Computed values

crystal	symmetry	case	lab value	theory	result
Sn2RbTlO3	R-3m	same cell size and shape as CsRbSn2O3	-	r2SCAN	strong-absorption onset (α = 10 μm⁻¹) 1.928 eV; spectral reflectance at 589 nm 31.09 %; n at 589 nm 3.155; optical constant k at λ = 589 nm 1.025; n at 193 nm 1.505; optical constant k at λ = 193 nm 0.956
Ce4PdPtN4	Cmmm	-	-	PBEsol	ΔEf -1.39 eV atom⁻¹
α-quartz GeO2	P3_121	under uniaxial strain of -2% in the [0001] direction	unstrained GeO2 (P3221): volume 13.53 Å³/atom (diffraction)	HSE06	V/N 13.9 Å3/atom
AlKS2	C2	-	-	HSE06	calculated VBM–CBM gap 4.37 eV